Computed values

We ran B3PW91 on wurtzite indium(III) arsenide in P6<sub>3</sub>mc (remark: doubtful: the run may have ended in a false, metastable or unconverged electronic or spin state) and found that its calculated smallest direct gap is 0.399 eV. Experiment gives InAs (wurtzite, P63mc) a band gap of 0.48 eV (nanostructure, 10 K, polarized photocurrent spectroscopy).